C18H14N2O4 (P-1): calculated and measured properties

Volume
- measured: 9.52 Å³/atom (100 K, diffraction)
- calculated, r²SCAN+rVV10: 9.08 Å³/atom